Simulation summary

In experiments on NdIr2 (Fd-3m), a = 7.605 Å (C15 Cu2Mg type). NdIr2 (Fd-3m) was studied in r²SCAN+rVV10, where its unit-cell parameter a equals 7.620 Å.
In the lab, ZnSiN2 (Pna21) shows a = 5.246, b = 6.28, c = 5.022 Å (powder XRD, on the paper's own axes). orthorhombic ZnSiN2 (Pna21) was studied in r²SCANh, where its unit-cell parameter a equals 5.226 Å, its lattice parameter b equals 6.247 Å and its c lattice constant equals 5.010 Å.
In experiments on KClO3 (P21/m), a = 4.657, b = 5.591, c = 7.099 Å (single crystal, single-crystal X-ray diffraction, on the paper's own axes). monoclinic KClO3 (P21/m) was studied in PBE+D3, where its unit-cell parameter a equals 4.679 Å, its lattice parameter b equals 5.623 Å, its c lattice constant equals 7.042 Å and its unit-cell angle β equals 108.70 degrees.
Experiment gives PtHg (P4/mmm) a = 2.971, c = 3.825 Å (diffraction). Within RPBE, PtHg (P4/mmm) is found to have a unit-cell parameter a of 3.058 Å and a c lattice constant of 3.967 Å.
In experiments on Re2C (P63/mmc), a = 2.842, c = 9.858 Å (powder XRD). Within PBE+D3, Re2C (P63/mmc) is found to have a unit-cell parameter a of 2.840 Å and a c lattice constant of 9.849 Å.
Experimentally, ZrS2 (P-3m1) has a = 3.66, c = 5.85 Å (C6 (CdI2 type), 298 K). 1T-zirconium disulfide was studied in optB86b-vdW, where its unit-cell parameter a equals 3.653 Å and its c lattice constant equals 5.829 Å.
potassium metasilicate (P2₁/c) was studied in PBEsol, where its unit-cell parameter a equals 6.244 Å, its lattice parameter b equals 12.792 Å, its c lattice constant equals 15.686 Å and its unit-cell angle β equals 107.13 degrees.
As measured, Ba2HgS5 (Pnma) has a = 12.19, b = 8.677, c = 8.371 Å (293 K, diffraction, on the paper's own axes). Within AM05, Ba₂HgS₅ (Pnma) is found to have a unit-cell parameter a of 12.093 Å, a lattice parameter b of 8.660 Å and a c lattice constant of 8.382 Å.
Measurements on ScCl3 (R-3) find a = 6.38, c = 17.78 Å (α-TiCl3 type, X-ray diffraction). scandium chloride (R3̄) was studied in vdW-DF3-opt2, where its unit-cell parameter a equals 6.323 Å and its c lattice constant equals 17.444 Å.
Experiment gives TbN (Fm-3m) a = 4.933 Å (diffraction). Within BLYP, terbium nitride (Fm3̄m) is found to have a unit-cell parameter a of 5.002 Å.
In the lab, La2MgTiO6 (P21/c) shows a = 5.564 Å (powder XRD, on the paper's own axes). Within r2SCAN, double perovskite lanthanum magnesium titanate is found to have a unit-cell parameter a of 5.556 Å, a lattice parameter b of 5.584 Å and a c lattice constant of 9.620 Å.
NbCo3 (P63mc) was studied in RPBE, where its unit-cell parameter a equals 4.749 Å and its c lattice constant equals 15.619 Å.
Experiment gives ZnSiP2 (I-42d) a = 5.4, c = 10.441 Å (chalcopyrite, 298 K). Within B3LYP, chalcopyrite zinc silicon phosphide is found to have a unit-cell parameter a of 5.463 Å and a c lattice constant of 10.585 Å.
Measurements on Ba4Ru3O10 (Cmce) find a = 5.776, b = 13.271, c = 13.083 Å (single crystal, 295 K, single-crystal X-ray diffraction, on the paper's own axes). Within vdW-DF3-opt2, Ba4Ru3O10 (Cmce) is found to have a unit-cell parameter a of 5.746 Å, a lattice parameter b of 13.255 Å and a c lattice constant of 13.029 Å.
When Ag (Fm-3m) is measured, a = 4.086 Å (fcc, 298 K). silver was studied in r²SCAN+rVV10, where its unit-cell parameter a equals 4.077 Å.
Within revPBE+D3, W5B21 (P63/m) is found to have a unit-cell parameter a of 8.911 Å and a c lattice constant of 6.290 Å.